According to r2SCAN meta-GGA, Cr4S3Se3 (R3) has a net magnetic moment of 0.0 μB per atom.
According to PET-OMAD-S (machine-learned potential), wurtzite carborundum (+2.25% shear deformation between [0001] and [1-100]) has an energy relative to the unstrained cell of 2.608 meV/atom and a shear stress of 3.518 GPa.
Experimentally, unstrained LiAu3 (Pm-3m) has a volume of 15.68 Å³/atom (diffraction). According to GGA-PBE, LiAu$_3$ (I4/mmm) (under biaxial strain of +1.5% in the (001) plane) has a volume of 17 Å³ per atom.
According to GGA-PBE, a 2D sheet of ZrSnTe$_4$ has a density of states within about 0.2 eV of the Fermi level of 0.343 states/eV per atom.
At the PBE+D3(BJ) level, Pd$_3$Bi$_2$AlI$_2$ (I-4m2) (external pressure of 1.5 GPa) shows a lattice constant a of 3.719 Å, a lattice constant c of 27.52 Å, a density of 8.881 g/cm³, a mean distance to the nearest neighbour of 2.817 Å, a shortest distance from I to its first shell of neighbours of 3.097 Å and a longest distance from I to its first shell of neighbours of 3.097 Å.
According to PET-OMat-S+D3(BJ) (machine-learned potential), Al4TeSeS2 (P3m1) (remark: without LO-TO splitting) has a highest zone-center phonon frequency of 464 cm⁻¹.
According to HSEsol, Ba2HgFeS4 (P4/mmm) (-1% biaxial strain in the (110) plane) has a largest spin moment on one atom of 3.263 μB.
According to SevenNet-l3i5 (machine-learned potential), Mg$_6$S$_5$Te (P3m1) has an elastic constant C44 of 16.15 GPa, a Poisson's ratio (Hill average) of 0.340, a longitudinal speed of sound in a polycrystal of 5.557 km/s, a transverse speed of sound in a polycrystal of 2.737 km/s and an elastic Debye temperature of 313.9 K.
When unstrained Ag2PdP2O7 (C2/c) is measured, the volume is 13.71 Å³/atom (293 K, diffraction). At the GGA-PBE level, Ag$_2$PdP$_2$O$_7$ (C2/c) (under biaxial strain of +1% in the (010) plane) shows a volume of 14 Å³ per atom.
At the MACE-MPA-0 (machine-learned potential) level, La$_2$FeP$_2$Se (P-6m2) (remark: without LO-TO splitting) shows a highest zone-center phonon frequency of 471 cm⁻¹.
According to HSE06 hybrid DFT, tungsten triselenide (P6/mmm) has a calculated band gap of 0.0 eV.
At the GGA-PBEsol level, ordered In$_{1.5}$Ga$_{0.5}$SbBi (Cm) (remark: doubtful) shows a density of states within about 0.2 eV of the Fermi level of 0.051 states/eV per atom.
According to PBE0@PBE, K$_6$Si$_2$O$_7$ (P2$_1$/c) (external pressure of 8 GPa) has a calculated smallest direct gap of 6.874 eV.
According to MACE-MPA-0 (machine-learned potential), CaCdAsBr (P-6m2) (on the lattice of CaCdAsCl) has an elastic constant C44 of 8.02 GPa and a Poisson's ratio (Hill average) of 0.440.
Experimentally, Ti2N (I41/amd) has a volume of 12.58 Å³/atom (diffraction). According to PET-OMAD-S (machine-learned potential), delta′-Ti2N (I41/amd) has a volume of 12 Å³ per atom.
According to GGA-PBE, FePt2Ni9 (P4/mmm) (-2% uniaxial strain along [001]) has a density of states within about 0.4 eV of the Fermi level of 1.270 states/eV per atom, a spin polarisation near the Fermi level of -54.30 %, a largest spin moment on one atom of 2.896 μB, an energy relative to the unstrained cell of 2.396 meV/atom and a uniaxial stress, positive in tension of -3.000 GPa.
At the GGA-PBE level, MgBeSe$_2$ (P6$_3$mc) shows a formation energy of -0.9 eV per atom.
At the r2SCAN+D3(BJ) level, In$_5$AlP$_6$ (Cm) shows a mean electron effective mass of 0.10 electron masses.
At the r2SCAN meta-GGA level, ScYO$_3$ (R3c) (in the ScBiO$_3$ lattice) shows a calculated smallest direct gap of 4.647 eV.
According to GGA-PBE, Ta$_2$NbCrV$_2$C$_4$ (Pm) has a net magnetic moment of 0.0 μB per atom.
At the GGA-PBE level, GaAlSbBi (P3m1) shows a lowest optical phonon at the zone centre (negative if imaginary) of 32.54 cm⁻¹.
In the lab, unstrained SnSe2 (1T layered hexagonal (trigonal), P-3m1) shows a band gap of 1.0 eV (optical absorption). According to PBE+D3, CdI2-type stannic selenide (under uniaxial strain of +1% in the [1-100] direction) has a calculated band gap of 0.5 eV.
According to PBE+D3, wurtzite GaSb (P63mc) (+2.4% uniaxial strain along [11-20]) has a lowest optical phonon at the zone centre (negative if imaginary) of 78.29 cm⁻¹.
In experiments on HfO2 (P21/c), the band gap is 5.8 eV (monoclinic). According to GGA-PBE, monoclinic HfO2 (P21/c) has a calculated band gap of 4.0 eV.
In the lab, unstrained Sr2In2O5 (Ima2) shows a volume of 15.46 Å³/atom (diffraction). At the GGA-PBEsol level, brownmillerite Sr$_2$In$_2$O$_5$ (Ima2) (under uniaxial strain of -0.8% in the [100] direction) shows a volume of 15 Å³ per atom.
According to GGA-PBE, CaLi$_5$ (P6/mmm) has a formation energy of 0.0 eV per atom.
According to GGA-PBEsol, Li$_2$PbSi (P6$_3$/mmc) (remark: doubtful) has a density of states within about 0.2 eV of the Fermi level of 0.358 states/eV per atom.
According to GGA-PBEsol, ordered In$_{0.5}$Ga$_{0.5}$As$_{0.5}$Sb$_{0.5}$ (Pm) has a lattice constant a of 6.101 Å, a lattice constant b of 4.303 Å, a lattice constant c of 8.638 Å, a density of 5.582 g/cm³, a mean distance to the nearest neighbour of 2.569 Å and a β of the conventional cell of 90.04 °.
At the GGA-PBE level, ordered Hf$_{0.75}$Ti$_{0.25}$O$_2$ (Immm) (under biaxial strain of +1.5% in the (001) plane) shows a calculated smallest direct gap of 2.453 eV.
Experimentally, LaTaN2O (phase not stated) has an optical gap of 2.0 eV (powder, diffuse reflectance onset). At the GGA-PBE level, LaTaN$_2$O (Fmmm) shows a calculated band gap of 0.7 eV.
At the r2SCAN meta-GGA level, ordered In$_{0.75}$Ga$_{0.25}$Se (I-42m) (under uniaxial strain of -0.75% in the [001] direction) shows a volume of 27 Å³ per atom.
At the GGA-PBEsol level, WSi$_3$O$_8$ (C2) (remark: doubtful: a missing or small moment may come from starting with too little spin, or none) shows a hole mass (harmonic mean over directions) of 6.589 m_e.